Computed values

| Compound | Space group | Case | Method | Remark | Result | measured |
|---|---|---|---|---|---|---|
| titanium trisulphide | P21/m, No. 11 | - | rVV10 | - | length of lattice vector a 5.049 Å; b-axis length 3.440 Å; lattice constant c 8.869 Å | a = 4.968, b = 3.401, c = 8.81 Å (295 K, powder X-ray diffraction, on the paper's own axes) |
| titanite-type TaAlCaO5 | - | Ge substitutional on Al, 1 in 4 | DFT (PBEsol) | doubtful: the cells may be in different spin or electronic states, so their differences needn't come from the stated change | cell spin magnetic moment 0.461 μB; maximum spin magnetic moment on a single atom 0.086 μB | - |
| La2Au3GaAl4 | P-4m2 | Sn substituting for Al (site 2 of 3), 25% Sn | DFT-LDA | - | near-Fermi-level density of states (DOS, window half-width ≈ 0.4 eV) 0.371 states/eV per atom | - |
| GaTaOCl4 | C2, No. 5 | sheet, 1 layer | HISS+SOC | - | electron band mass 0.74 m₀ | - |
| CuSc2Se | Cmcm, No. 63 | (010) face, 10.5 Å film | hybrid DFT (HSE06) | - | theoretical bandgap 0.00 eV | - |
| Al3In2P3As2 | Imm2, No. 44 | (010) face, 8.1 Å film | EV93 | - | CBM depth below vacuum 3.69 eV | - |
| BiSrLi | Pnma, No. 62 | (100) face, 12.1 Å film | HSEsol | - | CBM depth below vacuum 3.12 eV | - |
| strontium monofluorophosphate | P21/c, No. 14 | (001) face, 3.4 Å film | HSEsol | - | theoretical direct gap Eg,dir 6.351 eV | - |
| VMnInF6 | P312, No. 149 | (11-20) face, 11.0 Å film | PBEsol+U | - | CBM depth below vacuum 3.73 eV | - |
| PtRh2Ru | I4/mmm, No. 139 | (100) face, 5.7 Å film | HISS+SOC | - | near-Fermi-level density of states (DOS, window half-width ≈ 0.2 eV) 0.801 states/eV per atom | - |
| AlTaSi | P3212, No. 153 | (0001) face, 6.7 Å film | DFT (PBEsol) | - | specific surface energy 2.21 J/m2 | - |
| PtRuP | - | (110) film, about 8 Å thick, with Ni for the outermost Pt | HISS+SOC | - | theoretical bandgap 0.00 eV | - |
| InPdPtLa | R3m, No. 160 | - | rev-vdW-DF2 | doubtful: it includes the strain energy of another functional's geometry | ΔEf -0.81 eV/atom | - |
| GaRh5S8 | F222, No. 22 | Se substitutional on S (next to 1 Ga and 3 Rh), 1 in 16 | hybrid DFT (HSE06) | - | energy of substitution 0.30 eV | - |
| SrTe3 | P-421m, No. 113 | - | hybrid DFT (HSE06) | doubtful | hole eff. mass (directional harmonic avg.) 0.832 m₀ | - |
| PdPt6Ru | P4/mmm, No. 123 | - | hybrid DFT (HSE06) | - | near-Fermi-level density of states (DOS, window half-width ≈ 0.4 eV) 0.998 states/eV per atom | - |
| CoMnVSi | F-43m, No. 216 | - | optPBE-vdW | - | total magnetic moment per atom 0.23 Bohr magnetons per atom | - |
| Ga3Pb3Ge2SbO14 | P321, No. 150 | Cu substitutional on Pb, 1 in 6 | DFT (PBEsol) | - | cell spin magnetic moment 1 μB; maximum spin magnetic moment on a single atom 0.588 μB | - |
| Mg4Sc5Rh | P4/mmm | (101) surface, 9.6 Å film | DFT (PBEsol) | - | workfunction 3.44 eV | - |
| CdPbSrO2Cl2 | Cm, No. 8 | Se substitutional on Cl (next to 2 Cd and 2 Sr), 1 in 8 | hybrid DFT (HSE06) | - | theoretical maximum gap around the Fermi energy 2.647 eV; theoretical energy separation between the highest filled and lowest empty states 0.988 eV; cell spin magnetic moment 1 μB; maximum spin magnetic moment on a single atom 0.426 μB | - |
| ordered Cd0.4Hg0.6Te | Imm2, No. 44 | (100) face, 4.6 Å film | DFT (PBEsol) | - | theoretical bandgap 1.54 eV | - |
| Sc2BaTe4 | Cmcm, No. 63 | Pb substitutional on Sc, 1 in 8 | hybrid DFT (HSE06) | - | theoretical maximum gap around the Fermi energy 0.915 eV; theoretical energy separation between the highest filled and lowest empty states 0.000 eV | - |
| WGeSi | P4mm, No. 99 | - | DFT (r2SCAN) | - | near-Fermi-level density of states (DOS, window half-width ≈ 0.4 eV) 0.160 states/eV per atom | - |
| MoOBrCl3 | P1 | - | r2SCAN+rVV10 | - | electron band mass 1.56 m₀ | - |
| Ge5Si | C2/m, No. 12 | (110) face, 7.6 Å film, hydrogen-capped | DFT (PBEsol) | - | CBM depth below vacuum 3.10 eV | - |
| Pd3MgO6 | Cmmm, No. 65 | Na substitutional on Mg, 1 in 4 | hybrid DFT (HSE06) | - | theoretical energy separation between the highest filled and lowest empty states 0.000 eV | - |
| Sc4FeGa3 | P4/mmm | (110) surface, 6.8 Å film | hybrid DFT (HSE06) | - | near-Fermi-level density of states (DOS, window half-width ≈ 0.2 eV) 0.441 states/eV per atom; degree of spin polarisation around EF -8.31 %; maximum spin magnetic moment on a single atom 3.252 μB | - |
| W2S3 | P21/m, No. 11 | - | GFN1-xTB (tight binding) | - | volume 17.1 Å³/atom | - |
| In4Pt | P4/nbm, No. 125 | (101) face, 6.4 Å film | WC | - | workfunction 4.16 eV | - |
| Al3NiCo | Imm2, No. 44 | (010) face, 5.5 Å film | MACE-MPA-0 (machine-learned potential) | - | specific surface energy 1.67 J/m2 | - |
| BaMgAuGe2 | F222 | - | MS2 | - | near-Fermi-level density of states (DOS, window half-width ≈ 0.4 eV) 0.272 states/eV per atom | - |
| SnTeS4 | P2/m, No. 10 | sheet, 4 layers | optPBE-vdW | - | theoretical direct gap Eg,dir 1.114 eV | - |